{"formula": "GaInBAs3", "sg": "P63mc", "xc": "DFT-LDA", "near-Fermi-level density of states (DOS, window half-width ≈ 0.4 eV) [states/eV per atom]": 0.405}
{"formula": "MnAl3N", "sg": "P4/mmm", "xc": "DFT-LDA", "near-Fermi-level density of states (DOS, window half-width ≈ 0.2 eV) [states/eV per atom]": 0.529, "spin polarization ratio near the Fermi energy [%]": -19.00, "largest atomic spin magnetic moment [μB]": 3.134}
{"formula": "Ba₂NbO₆Sb", "sg": "Amm2", "case": "at 7.5 GPa", "xc": "rev-vdW-DF2", "near-Fermi-level density of states (DOS, window half-width ≈ 0.2 eV) [states/eV per atom]": 0.216}
{"formula": "IrPtRu₂Si₄", "sg": "Pm", "xc": "GGA-PBE", "near-Fermi-level density of states (DOS, window half-width ≈ 0.2 eV) [states/eV per atom]": 0.265}
{"formula": "Hg2MgSTe2", "sg": "Imm2", "case": "-1% uniaxial strain along [100]", "xc": "DFT-LDA", "computed band gap E_g [eV]": 0.00}
{"formula": "Li2TaNbO6", "sg": "C2/c", "xc": "r²SCAN", "remark": "doubtful: it includes the strain energy of another functional's geometry", "energy per atom referenced to the C2 atomic arrangement [meV per atom]": 0.310}
{"formula": "cubic perovskite strontium titanium oxide", "lab value": "volume 11.91 Å³/atom (diffraction)", "xc": "PET-OMat-S+D3(BJ) (machine-learned potential)", "volume [Å³ per atom]": 12.0}
{"formula": "NaNbO₃ (sodium metaniobate)", "sg": "R3c", "lab value": "NaNbO3 (Pbcm): smallest direct gap 4.45 eV (295 K, spectroscopic ellipsometry)", "xc": "r²SCAN", "computed minimum vertical band gap [eV]": 3.316}
{"formula": "AgLiS", "sg": "Cmcm", "xc": "DFT-LDA", "heat of formation [eV atom⁻¹]": -0.67}
{"formula": "CGeSi", "sg": "Imma", "xc": "GGA-PBEsol", "near-Fermi-level density of states (DOS, window half-width ≈ 0.2 eV) [states/eV per atom]": 0.152}
{"formula": "AuInNi", "sg": "P6₃/mmc", "xc": "RPBE", "near-Fermi-level density of states (DOS, window half-width ≈ 0.2 eV) [states/eV per atom]": 0.605}
{"formula": "CdPbSiTe₄", "sg": "R3m", "xc": "GGA-PBEsol", "theoretical density [g cm⁻³]": 7.282, "mean nearest-neighbor separation [Å]": 2.925, "a-axis length [Å]": 4.219, "lattice parameter c [Å]": 38.09, "average nearest-neighbor distance at the 6-coordinate Si site [Å]": 2.863}
{"formula": "AgAlOSe", "sg": "Pmm2", "xc": "PBE+D3(BJ)", "near-Fermi-level density of states (DOS, window half-width ≈ 0.2 eV) [states/eV per atom]": 0.129}
{"formula": "HgMg₃O₄", "sg": "P2/m", "xc": "GGA-PBEsol", "remark": "doubtful: it includes the strain energy of another functional's geometry", "heat of formation [eV atom⁻¹]": -2.05}
{"formula": "zinc-blende copper monochloride", "sg": "F4̄3m", "case": "[110] axis strained uniaxially by +1.5%", "lab value": "unstrained CuCl (F-43m): volume 19.90 Å³/atom (diffraction)", "xc": "GFN1-xTB (tight binding)", "volume [Å³ per atom]": 20.9}
{"formula": "Cd₃In", "sg": "Pm3̄m", "xc": "PET-OMat-S (machine-learned potential)", "volume [Å³ per atom]": 24.2}